According to HSE06, KSbTe<sub>2</sub> in R3m, rhombohedral has a calculated lowest direct bandgap of 1.722 eV and a hole effective mass (harmonic mean over directions) of 0.764 m_e.
According to HSE06+D3(BJ), Br<sub>2</sub>F<sub>2</sub>Pt in Cmmm, orthorhombic has a calculated lowest direct bandgap of 1.992 eV, a Voigt–Reuss–Hill shear modulus of 17.67 GPa, a Hill Young's modulus E<sub>H</sub> of 44.26 GPa and an isotropic Poisson ratio (VRH) of 0.252.
At the HSE06 level, In<sub>2</sub>MgO<sub>6</sub>Zn<sub>2</sub> in R3m, rhombohedral (-2% biaxial strain in the (11-20) plane) shows a calculated lowest direct bandgap of 2.728 eV.
At the evGW0@r2SCAN level, Al<sub>2</sub>AsGa<sub>3</sub>Sb<sub>4</sub> in Imm2, orthorhombic (-1.5% uniaxial strain along [010]) shows a calculated lowest direct bandgap of 1.211 eV.
According to sX-LDA, BaTeI in Immm has a calculated lowest direct bandgap of 1.472 eV.
At the GW (G₀W₀@r2SCAN) level, Ge<sub>3</sub>Se<sub>2</sub>Te in P2<sub>1</sub>/m, monoclinic shows a calculated lowest direct bandgap of 0.585 eV.
According to HSE06, Na2TiTeO6 in R3 (-1.6% biaxial strain in the (0001) plane) has a calculated lowest direct bandgap of 4.720 eV, a strain energy of 6.275 meV per atom and a mean in-plane stress (negative in compression) of -5.128 GPa.
According to PBE0-1/3, Al<sub>3</sub>AsGaSb<sub>3</sub> in Pmm2, orthorhombic (+1.5% biaxial strain in the (100) plane) has a calculated lowest direct bandgap of 2.271 eV, a strain energy of 5.098 meV per atom and a mean in-plane stress (negative in compression) of 1.963 GPa.
According to evGW0@r2SCAN, BrCl<sub>2</sub>P in P1, triclinic (on the lattice of AsCl2Br) has a calculated lowest direct bandgap of 4.850 eV.
In experiments on unstrained KO3Ta (Pm-3m), the smallest direct gap is 4.15 eV (295 K, spectroscopic ellipsometry). At the LDA level, cubic KO<sub>3</sub>Ta (+1% uniaxial strain along [110]) shows a calculated lowest direct bandgap of 2.636 eV.
At the HSE06 level, CaO<sub>2</sub>Sr in P4/mmm, tetragonal shows a calculated lowest direct bandgap of 4.935 eV.
At the LDA level, AlBiCd<sub>2</sub>O<sub>6</sub> in R3, rhombohedral shows a calculated lowest direct bandgap of 0.868 eV.
At the rVV10 level, Ga<sub>3</sub>Ge<sub>3</sub>S<sub>2</sub>Sb<sub>3</sub>Se in P31m, trigonal (-1% uniaxial strain along [11-20]) shows a calculated lowest direct bandgap of 0.533 eV.
At the r2SCAN+D3(BJ) level, Mg2RuH6 in Fm-3m shows a calculated lowest direct bandgap of 3.538 eV.
According to HSE06+D3(BJ), GaIn<sub>3</sub>Se<sub>4</sub> in R3m, rhombohedral (+3% biaxial strain in the (0001) plane, other dimensions held) has a calculated lowest direct bandgap of 0.625 eV, a strain energy of 15.06 meV per atom and a mean in-plane stress (negative in compression) of 2.811 GPa.
In the lab, unstrained CuS2Sb (orthorhombic chalcostibite, Pnma) shows a smallest direct gap of 1.41 eV (powder, UV-VIS-NIR diffuse reflectance). According to HSE06, chalcostibite CuS<sub>2</sub>Sb in Pnma, orthorhombic (-1% biaxial strain in the (001) plane) has a calculated lowest direct bandgap of 1.704 eV.
At the TPSSh level, La2SeO5 in Aem2 (at 4 GPa) shows a calculated lowest direct bandgap of 4.276 eV.
At the DD-RSH-CAM level, YScInN3 in P3m1 (-1.5% biaxial strain in the (10-10) plane) shows a calculated lowest direct bandgap of 3.186 eV.
According to HSE06+D3(BJ), S<sub>3</sub>Se<sub>3</sub>Sn<sub>2</sub>Ti in R3, rhombohedral has a calculated lowest direct bandgap of 1.179 eV and a hole effective mass (harmonic mean over directions) of 0.589 m_e.
According to LDA, HgMg<sub>2</sub>Te<sub>5</sub>Zn<sub>2</sub> in R3m, rhombohedral (+4.5% shear strain between [0001] and [11-20]) has a calculated lowest direct bandgap of 0.709 eV.
According to RS-DDH, O<sub>3</sub>Sn<sub>2</sub> in P2<sub>1</sub>/c, monoclinic (-2.25% biaxial strain in the (001) plane) has a calculated lowest direct bandgap of 2.540 eV.
At the HSEsol level, GaLiSSe in I2<sub>1</sub>2<sub>1</sub>2<sub>1</sub>, orthorhombic shows a calculated lowest direct bandgap of 3.688 eV.
At the PBEsol level, NaH2N in C2 shows a calculated lowest direct bandgap of 1.901 eV.
At the r2SCAN level, Ba2ZrPtO6 in Fm-3m shows a calculated lowest direct bandgap of 2.010 eV.